Simulation summary

We ran r²SCAN+D3(BJ) on a sheet of Sn4S4Te3Se [P3m1] (1 layer) (remark: doubtful) and found that its WF is 5.00 eV.

We ran BLYP on a (100) slab of Ti₂SiGe [Pmn2₁] (film 7.3 angstroms in thickness) and found that its WF is 3.45 eV.

We ran PBEsol on a (100) slab of CoPdSi₂ [P2₁] (film 9.2 angstroms in thickness) and found that its WF is 4.68 eV.

When a sheet of HfSnTe4 is calculated with PBEsol, the WF is 5.16 eV.

When the point defect Si_P in a sheet of Ge₂PBr (in-plane biaxial strain ε = +2%, substitution fraction 1/8) is calculated with PBEsol (remark: doubtful), the WF is 5.46 eV.

We ran PBEsol on the (101) surface of RuNiSi4 [P4/mmm] (6.4 Å film) and found that its WF is 5.06 eV.

When a (101̄0)-oriented slab of Ta₂C (~8 Å thick, outermost Ta replaced by V) is calculated with PBEsol, the WF is 3.42 eV.

When the (11-20) surface of ScIn2GaN4 [R-3m] (8.0 Å film) is calculated with r2SCAN, the WF is 4.44 eV.

When a (100) slab of Al₃In [I4/mmm] (film 8.4 angstroms in thickness) is calculated with PBE, the WF is 4.21 eV.

When the (010) surface of NbTaSi2 [Amm2] (6.5 Å film) is calculated with RPBE, the WF is 3.95 eV.

We ran PBE on a (100)-oriented slab of BaMgGe (~12 Å thick, outermost Mg replaced by Ca) and found that its WF is 2.53 eV.

When a (110)-oriented slab of IrCoAl₂ (~8 Å thick, outermost Al replaced by Ni) is calculated with r2SCAN (remark: doubtful), the WF is 4.87 eV.

In the lab, HfC (Fm-3m) shows a work function of 4.63 eV. We ran LDA on a (001) slab of NaCl-type HfC (film 7.0 angstroms in thickness) and found that its WF is 4.25 eV.

When Ga (Cmce) is measured, the work function is 4.2 eV (metallic). When the (010) surface of Ga [Cmce] (15.3 Å film) is calculated with PBE, the WF is 4.58 eV.

We ran PBE on a (110)-oriented slab of NiAl (~12 Å thick, outermost Al replaced by Sn) and found that its WF is 4.15 eV.

We ran PBEsol on the (100) surface of LiFeP [P4/nmm] (7.3 Å film) (remark: doubtful) and found that its WF is 4.29 eV.

Measurements on In (I4/mmm) find a work function of 4 eV. We ran r2SCAN on a (111) slab of bcc In (film 5.5 angstroms in thickness) and found that its WF is 4.20 eV.

We ran r2SCAN on a (110) slab of HfTiC₂ [P4/mmm] (film 4.5 angstroms in thickness) (remark: doubtful) and found that its WF is 3.37 eV.

When a (100) slab of CoNiSi₂ [P2₁] (film 4.4 angstroms in thickness) is calculated with PBEsol, the WF is 4.81 eV.

When a (111)-oriented slab of TiPt₃ (with a thickness of about 9 Å) is calculated with vdW-DF-cx, the WF is 5.31 eV.

We ran PBE on a (001) slab of orthorhombic PdSi (film 9.3 angstroms in thickness) and found that its WF is 4.72 eV.

As measured, C (graphene monolayer, P63/mmc) has a work function of 4.4 eV (monolayer, UPS). When an atomically thin sheet of hexagonal graphite (C) (5L) is calculated with PBEsol (remark: doubtful), the WF is 4.39 eV.

In the lab, ThN (Fm-3m) shows a work function of 3.1 eV. We ran r2SCAN on a (001) slab of rock salt ThN (film 10.2 angstroms in thickness) and found that its WF is 2.54 eV.

When a (112̄0)-oriented slab of HfNbC₂ (≈8-Å-thick layer, film plane {110} in the underlying cubic frame) is calculated with PBE, the WF is 3.60 eV.

When CoSi2 (Fm-3m) is measured, the work function is 4.4 eV (approximate mid-value of reported values). We ran PBE on a (111) slab of fluorite-type CoSi₂ (film 12.3 angstroms in thickness) and found that its WF is 5.01 eV.

When a (110) slab of TiCrN₂ [P4/mmm] (film 8.4 angstroms in thickness) is calculated with r2SCAN, the WF is 3.36 eV.

When a (110) slab of Ba₂LiOsO₆ [Fm3̄m] (film 8.6 angstroms in thickness) is calculated with PBEsol, the WF is 4.20 eV.

We ran PBE on an atomically thin sheet of TaSnTe₂Se₂ (remark: doubtful) and found that its WF is 5.21 eV.

When a (110) slab of L21 Co₂MnGa (film 4.0 angstroms in thickness) is calculated with PBEsol, the WF is 4.68 eV.

We ran PBE on a (110) slab of ZrTiSi₄ [F222] (film 6.4 angstroms in thickness) and found that its WF is 3.98 eV.

We ran LDA on the (11-20) surface of TaWN2 [P-6m2] (7.3 Å film) and found that its WF is 4.53 eV.

We ran r²SCAN+rVV10 on the (100) surface of TiAl [P4/nmm] (8.4 Å film) and found that its WF is 3.87 eV.